Calculated properties

1. Co2AuAgSr2Si4 (C222): HSEsol net magnetization 0.4 μB/atom
2. ZnZr2Ge (P4/mmm): hybrid DFT (HSE06) calculated bandgap 0.0 eV
3. PbK2GeBr6 (R3): PBEsol+D3 (remark: doubtful: it includes the strain energy of another functional's geometry) E_form -1.3 eV per atom
4. MoPd4 (I4/m), +1% biaxial strain in the (001) plane: MEAM (force field) strain-induced change in total energy 1.487 meV per atom, direction-averaged in-plane stress σip (positive for tension) 1.542 GPa
5. NbTaSc2Ge2 (P-4m2): DFT (PBEsol) DOS near EF (about ±0.2 eV) 0.980 states/eV per atom
6. NaAlBiH (P63mc): DFT (r2SCAN) calculated minimum direct band gap 1.283 eV
7. SnPb2STeSe (C2): hybrid DFT (HSE06) average volume per atom 30 Å^3/atom
8. IrZrLiGe (F-43m): PET-MAD-S 1.6 (machine-learned potential) average volume per atom 15 Å^3/atom
9. MgAl2Se4 (I-42m): DFT (PBEsol) B0 39 GPa
10. CuNa2LiO2 (I4/mmm): SevenNet-l3i5 (machine-learned potential) G_Hill 24.43 GPa, isotropic Young's modulus in the Voigt–Reuss–Hill (VRH) scheme 62.04 GPa, C11 67.96 GPa, C12 16.82 GPa, C13 16.68 GPa, C33 216.7 GPa
11. β-Mg2P2O7 (C2/m): DFT (r2SCAN) E_form -2.8 eV per atom
12. AuMoZr2 (P4/mmm), +2.25% shear strain between [100] and [001]: DFT (PBEsol) (remark: doubtful: differences from other cells or methods may come from unequal k-meshes, smearings or other settings) lowest optical phonon frequency at Γ (imaginary shown as negative) 106.8 cm⁻¹
13. Cu4ZrLi (F-43m): BEEF-vdW average volume per atom 15 Å^3/atom
14. HgZn3S2Se2 (Pm), +3% uniaxial strain along [100]: DFT (r2SCAN) calculated minimum direct band gap 1.108 eV
15. Cr2LuSi2 (I4/mmm): hybrid DFT (HSE06) average volume per atom 17 Å^3/atom
16. Sn2Sc6N (Fm-3m): DFT (LDA) E_form -1.0 eV per atom
17. Al4Ir2MoNb (P-4m2): hybrid DFT (HSE06) calculated bandgap 0.0 eV
18. hydrogen (Pa-3): vdW-DF (remark: without LO-TO splitting) highest Γ-point phonon frequency 4294 cm⁻¹; vs measured: H2 (P63/mmc): highest zone-centre phonon 4150 cm⁻¹ (coherent Raman spectroscopy of the Q1(0) vibron)
19. La4S4TeSe (C2/m): HISS transverse acoustic velocity vT in polycrystalline form 1.976 km s⁻¹, θD^el 202.9 K
20. CrFeCoSi (F-43m): DFT (r2SCAN) (remark: doubtful) DOS near EF (about ±0.2 eV) 0.451 states/eV per atom, ⟨vF⟩ 2.416 10⁵ m/s, spin polarisation in the vicinity of the Fermi level 90.36 %, maximum site-projected spin moment 2.873 Bohr magnetons
21. GaAlAg2SSe3 (P1): r2SCAN-L average volume per atom 24 Å^3/atom
22. CuNiBa (P-6m2), on the lattice of BaNiZn: DFT (r2SCAN) average nearest-neighbour interatomic distance 2.777 Å, average nearest-neighbor distance at the 3-coordinate Cu site 2.467 Å
23. VTiGe (P4/nmm): DFT (r2SCAN) average volume per atom 15 Å^3/atom
24. Al4Sc3YGe4 (Cm): r2SCAN+rVV10 (remark: doubtful: it includes the strain energy of another functional's geometry) E_form -0.7 eV per atom
25. Al4In3P4As3 (R3m): AK13 calculated minimum direct band gap 1.972 eV
26. Ti2CSn (R-3m): hybrid DFT (HSE06) average volume per atom 15 Å^3/atom
27. Cd2Zn2SeTe3 (P-4m2): DFT (PBEsol) lowest optical phonon frequency at Γ (imaginary shown as negative) 27.45 cm⁻¹
28. AcKTe2 (R-3m): DFT (PBEsol) calculated bandgap 1.7 eV
29. Au3Li (Pm-3m): DFT (PBEsol) lowest optical phonon frequency at Γ (imaginary shown as negative) 92.90 cm⁻¹, EPC constant λ 0.241, average distance an electron travels between collisions at 300 K 21.29 nm
30. CuNb2Sb3 (P-4m2): PET-OMAD-S (machine-learned potential) E_form -0.3 eV per atom
31. Al4Ir5Ge (P4/mmm), +1% uniaxial strain along [110]: HISS average volume per atom 13 Å^3/atom
32. AgCuHgSiS4 (I-4): TM calculated minimum direct band gap 0.438 eV